With GGA-PBEsol, we obtain for ferroelectric lithium metatantalate (space group R3c) ((0001) plane strained biaxially by -1.5%) a ΔE vs. the undeformed cell of 3.954 meV per atom and a ⟨σ_∥⟩ (tension positive) of -3.680 GPa. With GGA-PBEsol, we obtain for CsCl-type PdLi (space group Pm3̄m) ((001) plane strained biaxially by +2%) a mean atomic volume of 13 Å3/atom. In the lab, unstrained PdLi (Pm-3m) shows a volume of 13.19 Å³/atom (diffraction). Calculations on ordered Na₀.₈Li₀.₂F (space group R3̄m) with GGA-PBEsol yield a mean atomic volume of 12 Å3/atom. Calculations on ordered Hf₀.₂₅Zr₀.₅Ti₀.₂₅O₂ (space group I4̄2m) (-1.5% uniaxial strain parallel to [100]) with GGA-PBEsol yield a calculated band-gap energy of 3.4 eV. With GGA-PBE, we obtain for KCu₂NbSe₄ (space group Ama2) ((001) plane strained biaxially by -2.4%) a distance from Nb to its farthest first-shell neighbor of 2.473 Å and a strain along the (001) plane normal of 0.746 %. With LAK, we obtain for ordered In₀.₇₅Ga₀.₂₅N (space group P3m1) a mean atomic volume of 15 Å3/atom. Calculations on HfSSe (space group P3m1) ((0001) plane strained biaxially by -1%) with PBE+D3(BJ) yield a lowest zone-center optical phonon frequency (negative if imaginary) of 108.0 cm⁻¹. Calculations on ZrSi5N8 (space group Pm) with GFN1-xTB (tight binding) yield a lowest zone-center optical phonon frequency (negative if imaginary) of 65.02 cm⁻¹.